Simulation summary

NaRhO2 in R-3m by DFT (PBEsol) => volumetric mass density 4.955 g/cm³, nearest-neighbor distance averaged over all atoms 2.067 Å, a 3.167 Å, cell parameter along the c axis 18.27 Å, mean distance d_avg of the 2 nearest atoms from the Na site 2.120 Å
vacancy-ordered double perovskite cesium tin(IV) chloride, biaxial ε∥ = -1%, (001) plane by DFT (r2SCAN) => volumetric mass density 3.506 g/cm³, nearest-neighbor distance averaged over all atoms 2.722 Å, shortest Cs–neighbor distance in the first coordination shell 3.665 Å, longest Cs bond length in the first coordination shell 3.699 Å, out-of-plane strain ε⊥ for the (001) orientation 0.946 %
lutetium in P6_3/mmc by DFT (PBEsol) => volumetric mass density 10.58 g/cm³, nearest-neighbor distance averaged over all atoms 3.332 Å, a 3.443 Å, cell parameter along the c axis 5.348 Å, mean distance d_avg of the 12 nearest atoms from the Lu site 3.388 Å; vs experimental value: density 9.841 g/cm³ (298 K), a = 3.51, c = 5.55 Å (hcp, 298 K)
B1 lead(II) sulfide, starting from the Pmmn structure by DFT (PBEsol) => volumetric mass density 7.749 g/cm³, nearest-neighbor distance averaged over all atoms 2.949 Å, a 5.897 Å, closest interatomic contact involving lead 2.949 Å; vs experimental value: density 7.6 g/cm³ (galena), a = 5.92 Å (galena)
gamma′-TaCo3, uniaxial strain ε = +1% along [001] by DFT (PBEsol) => volumetric mass density 12.80 g/cm³, nearest-neighbor distance averaged over all atoms 2.530 Å, shortest Ta–neighbor distance in the first coordination shell 2.530 Å, longest Ta bond length in the first coordination shell 2.547 Å, average transverse strain -0.322 %; vs experimental value: unstrained TaCo3 (α, Cu3Au type, Pm-3m): density 12.25 g/cm³ (X-ray density, metastable phase, X-ray diffraction)
MgCdBeS3 in P3m1 by DFT (PBEsol) => volumetric mass density 3.294 g/cm³, nearest-neighbor distance averaged over all atoms 2.286 Å, a 3.819 Å, cell parameter along the c axis 9.656 Å, mean distance d_avg of the 4 nearest atoms from the Be site 2.231 Å
tetragonal lanthanum dicarbide by DFT (r2SCAN) => volumetric mass density 5.274 g/cm³, nearest-neighbor distance averaged over all atoms 1.740 Å, a 3.951 Å, cell parameter along the c axis 6.571 Å, mean distance d_avg of the 10 nearest atoms from the La site 2.822 Å; vs experimental value: density 5.29 g/cm³ (tetragonal, 298 K), a = 3.935, c = 6.575 Å (powder diffraction)
ZrSc3Ru4 in Im-3m by DFT (PBEsol) => volumetric mass density 8.142 g/cm³, nearest-neighbor distance averaged over all atoms 2.754 Å, a 6.359 Å, Zr–neighbour distance averaged over the 8 closest atoms 2.754 Å, Sc–neighbour distance averaged over the 8 closest atoms 2.754 Å